Simulation summary

Task: estimate the DFT-PBEsol result for Pt [Fm-3m].
Answer: bulk resistivity at room temperature 7.8 μΩ·cm
Measurements on Pt (Fm-3m) find a resistivity of 10.6 μΩ cm (bulk).

Q: What does DFT-r2SCAN give for LaRuC2 [Amm2]?
A: The bulk resistivity at room temperature is 68.1 μΩ·cm.

Q: What does DFT-PBEsol give for HfZrAg2Cu2Al2 [P-4m2] (lattice fixed to that of HfZrPd2Cu2Al2)?
A: The bulk resistivity at room temperature is 22.3 μΩ·cm.

Task: estimate the DFT-r2SCAN result for LuPt [Cmcm].
Answer: bulk resistivity at room temperature 15.6 μΩ·cm

Task: estimate the DFT-r2SCAN result for AuCu2SiS4 [I-42m].
Answer: bulk resistivity at room temperature 126.5 μΩ·cm

Task: estimate the DFT-PBEsol result for Ba2Cu [P-3m1].
Answer: bulk resistivity at room temperature 43.5 μΩ·cm

Task: estimate the DFT-PBEsol result for SrZn3Si [I4mm].
Answer: bulk resistivity at room temperature 13.4 μΩ·cm

Task: estimate the DFT-r2SCAN result for Ti2WSi6 [C222].
Answer: bulk resistivity at room temperature 16.4 μΩ·cm

Q: What does DFT-r2SCAN give for SrAl2Y [Fm-3m]?
A: The bulk resistivity at room temperature is 30.8 μΩ·cm.

Q: What does DFT-r2SCAN give for CaLaIr [I4mm] (lattice fixed to that of CaLaNi)?
A: The bulk resistivity at room temperature is 30.4 μΩ·cm.

Q: What does DFT-PBEsol give for CaAg5Si [P4/mmm] (lattice fixed to that of CaPd5Si)?
A: The bulk resistivity at room temperature is 9.2 μΩ·cm.

Task: estimate the DFT-r2SCAN result for Ir2AgZn4 [Cmmm].
Answer: bulk resistivity at room temperature 5.8 μΩ·cm

Q: What does DFT-PBEsol give for VMoSi2 [Pmm2] (lattice fixed to that of TiMoSi2)?
A: The bulk resistivity at room temperature is 20.9 μΩ·cm.

Task: estimate the DFT-PBEsol result for Ba2CuSi [R3m] (lattice fixed to that of Ba2PtSi).
Answer: bulk resistivity at room temperature 84.6 μΩ·cm

Q: What does DFT-PBEsol give for CaPt3B [P-6m2]?
A: The bulk resistivity at room temperature is 8.0 μΩ·cm.

Task: estimate the DFT-PBEsol result for fcc Ag (biaxially strained by +0.75% in the (110) plane).
Answer: bulk resistivity at room temperature 1.7 μΩ·cm
In experiments on unstrained Ag (Fm-3m), the resistivity is 1.62 μΩ cm (bulk).

Q: What does DFT-PBEsol give for CoAlSi [F-43m]?
A: The bulk resistivity at room temperature is 15.6 μΩ·cm.

Task: estimate the DFT-r2SCAN result for PdCu [R-3m].
Answer: bulk resistivity at room temperature 2.9 μΩ·cm
In the lab, PdCu (Pm-3m) shows a resistivity of 5.48 μΩ cm (polycrystal, 295 K, resistometry).

Task: estimate the DFT-PBEsol result for KNi2Se2 [I4/mmm] (remark: doubtful).
Answer: bulk resistivity at room temperature 107.5 μΩ·cm
Experimentally, it has a resistivity of 350 μΩ cm (polycrystal, 295 K).

Q: What does DFT-r2SCAN give for Ir2RhZn [I-4m2]?
A: The bulk resistivity at room temperature is 9.9 μΩ·cm.

Task: estimate the DFT-r2SCAN result for rock-salt TiC [Fm-3m] (-1.5% uniaxial strain along [001]).
Answer: bulk resistivity at room temperature 11.5 μΩ·cm
Measurements on unstrained TiC (NaCl type, Fm-3m) find a resistivity of 50 μΩ cm.

Q: What does DFT-PBEsol give for YAgSi [P-62m] (remark: doubtful)?
A: The bulk resistivity at room temperature is 57.7 μΩ·cm.

Q: What does DFT-PBEsol give for TiAg2 [P4/nmm]?
A: The bulk resistivity at room temperature is 14.5 μΩ·cm.

Q: What does DFT-PBEsol give for NbIrIn [P-62m]?
A: The bulk resistivity at room temperature is 51.6 μΩ·cm.

Task: estimate the DFT-r2SCAN result for BaAgCu [P-6m2].
Answer: bulk resistivity at room temperature 14.4 μΩ·cm

Task: estimate the DFT-PBEsol result for RuNiAgAl2 [I4mm] (biaxially strained by +2.25% in the (001) plane).
Answer: bulk resistivity at room temperature 12.7 μΩ·cm

Q: What does DFT-r2SCAN give for LaTi2Ge4 [I4/mmm]?
A: The bulk resistivity at room temperature is 56.6 μΩ·cm.

Q: What does DFT-r2SCAN give for NbAl2 [Pmmn]?
A: The bulk resistivity at room temperature is 18.1 μΩ·cm.

Task: estimate the DFT-r2SCAN result for LuZnAl [Imma] (lattice fixed to that of LaZnAl).
Answer: bulk resistivity at room temperature 24.6 μΩ·cm

Task: estimate the DFT-PBEsol result for Zr6CuSi2 [P-62m].
Answer: bulk resistivity at room temperature 81.3 μΩ·cm

Q: What does DFT-PBEsol give for MgSc2Al [Fm-3m] (on the lattice of MgY2Al)?
A: The bulk resistivity at room temperature is 31.3 μΩ·cm.

Task: estimate the DFT-PBEsol result for face-centered cubic Ir (uniaxial strain ∥ [111]: -1.5%).
Answer: bulk resistivity at room temperature 4.2 μΩ·cm
Experimentally, unstrained Ir (fcc, Fm-3m) has a resistivity of 5.3 μΩ cm (273 K).